sodium bismuth sulfide (space group R3m) / DD-RSH-CAM / calculated electronic band gap 2.0 eV; vs expt.: NaBiS2 (alloy, Fm-3m): band gap = 1.4 eV (nanostructure, optical absorption)
Mg$_{2}$Y$_{3}$Al (space group P$\bar{3}$m1) / DFT-PBEsol / density of electronic states g(E) within roughly 0.2 eV on either side of the Fermi level 0.962 states/eV per atom / Voigt–Reuss–Hill shear modulus 31.91 GPa / Hill-averaged Young's modulus 79.45 GPa / C$_{11}$ 111.8 GPa / C$_{12}$ 29.31 GPa / C$_{13}$ 15.73 GPa
USn (space group R-3m) / DFT (LDA) / magnetic moment per atom 0.9 Bohr magnetons per atom
Hf2Ni2Au (space group P4/mbm) / LAK / density of electronic states g(E) within roughly 0.2 eV on either side of the Fermi level 0.492 states/eV per atom
FeNi$_{5}$Al$_{2}$ (space group I4/mmm) / PET-OMat-S (machine-learned potential) / lowest optical phonon frequency at Γ (imaginary shown as negative) 112.8 cm-1
Mo$_{7}$Co$_{6}$ (space group R$\bar{3}$m), +4.5% uniaxial strain parallel to [1$\bar{1}$00] / DFT (r2SCAN) / c 25.40 angstrom / ρ 9.967 g/cm^3 / avg. NN distance r$_{NN}$ 2.449 angstrom / shortest Co nearest-neighbour distance 2.297 angstrom / longest Co–neighbour distance in the first coordination sphere 2.975 angstrom / mean strain normal to the load axis -1.267 %
titanium orthosilicate (space group Cmmm) / DFT-PBEsol (remark: doubtful) / static dielectric constant ε$_{0}$ 103; vs expt.: Ti0.5Si0.5O2 (alloy): static permittivity = 23 (sol-gel film calcined at 600 C, 0.5 kHz to 13 MHz, approximate)
Ti$_{4}$CdC$_{2}$As (space group P$\bar{6}$m2) / vdW-DF3-opt2 / density of electronic states g(E) within roughly 0.2 eV on either side of the Fermi level 0.716 states/eV per atom